Calculated properties

r2SCAN+U predicts that Zn₂Mo₃O₈ in #186 has a formation energy of -1.85 eV/atom.
MPB, on r2SCAN with the gap of HSE06 predicts that Ba₂Bi₂TiNb₂O₁₂ in #166 has a least pitch of two waveguides at 450 nm of 574 nm.
strained cells' stresses (r2SCAN+rVV10) predicts that SbSe in #64 (temperature: 600, bands: hse06, carriers: electrons, doping: 19) has a longitudinal modulus, as AMSET was given it of 53 GPa.
DFT-r2SCAN gives BaZnGa in #187 a formation energy of -0.37 eV/atom.
DFT-r2SCAN predicts that Hf₂Ta₂CN₃ in #166 has a volume of 11.3 Å³/atom.
r2SCAN+rVV10 gives Ba2PI in R3m a theoretical least direct gap of 1.62 eV.
DFT-r2SCAN gives a (001) slab of Ti₃Ge in #63 a surface energy of 1.86 J/m2.
DFT-HSE06 gives CdAlGe₃Si₃AsS in #8 a theoretical band gap of 1.48 eV.
When AgNbO3 (phase not stated) is measured, the density is 6.8 g/cm³ (theoretical (X-ray) density). DFT-r2SCAN predicts that orthorhombic AgNbO₃ in #57 has a density of 6.75 g/cm³, an energy above competing phases of 15 meV/atom and a cohesive energy of 5.64 eV/atom.
DFT-r2SCAN predicts that La2BiTh2SbO2NH in Pmm2 has a density of 8.63 g/cm³, an energy above competing phases of 50 meV/atom, a cohesive energy of 5.95 eV/atom and a states at Fermi level of 0.02 per eV per atom.
DFT-HSE06 gives TlBaLaSi₃O₉ in #9 a theoretical least direct gap of 5.59 eV and a theoretical band gap with spin-orbit coupling of 5.26 eV.
DFT-PBEsol gives ScTiRu2 in Fm-3m a bulk modulus of 196 GPa.
r2SCAN+rVV10 predicts that the (010) surface of CuPt3O4 in Pmna (remark: may be polar) has a surface energy of 1.80 J/m2.
r2SCAN+rVV10 gives Cs₈Hf₅O₂H₂F₃₀ in #2 a bulk modulus of 28 GPa.
r2SCAN+U predicts that CrTaO₄ in #65 has a highest zone-centre line's slope with pressure of 4.71 cm⁻¹ per GPa, a highest zone-centre line's Grüneisen parameter of 1.32, a highest Raman-active line's slope with pressure of 4.71 cm⁻¹ per GPa, a least Grüneisen parameter of a zone-centre line above 50 cm⁻¹ of -4.78, a bulk modulus under hydrostatic pressure of 232 GPa and a highest vibration at Γ, without the longitudinal shift of 831 cm⁻¹.
DFT-r2SCAN gives BeSb₂ in #141 a density of 5.35 g/cm³, a cohesive energy of 2.97 eV/atom and a states at Fermi level of 0.02 per eV per atom.
DFT-r2SCAN predicts that Zr5N4 in Cmmm has a shear modulus of 106 GPa and a Young's modulus of 274 GPa.
r2SCAN+rVV10 predicts that NaLiTe₆ in #156 has a bulk modulus of 45 GPa.
DFT-PBEsol gives NaCd4O4 in I4/m a shear modulus of 33 GPa and a Young's modulus of 83 GPa.
In the lab, MnCoGe (TiNiSi type, Pnma) shows a saturation moment per atom of 1.38 μB. DFT-r2SCAN predicts that MnCoGe in Ima2 has a magnetic moment of 1.45 μB/atom.
r2SCAN+rVV10 gives a (10-11) slab of Cu₂VTe₂ in #166 a surface energy of 0.68 J/m2.
DFT-r2SCAN predicts that Mg2Hf(CN2)N2 in P-3m1 has an electronic permittivity of 5.21, a lowest optical vibration at Γ of 102 cm⁻¹ and a highest vibration at Γ, with the longitudinal shift of 2293 cm⁻¹.
DFT-r2SCAN gives LaRhPdSn₂ in #11 a magnetic moment of 0.00 μB/atom.
Experiment gives SiO2 (P42/mnm) an optical gap of 8.75 eV (single crystal, 290 K, optical absorption threshold). DFT-HSE06 gives SiO₂ in #72 a theoretical least direct gap of 7.82 eV.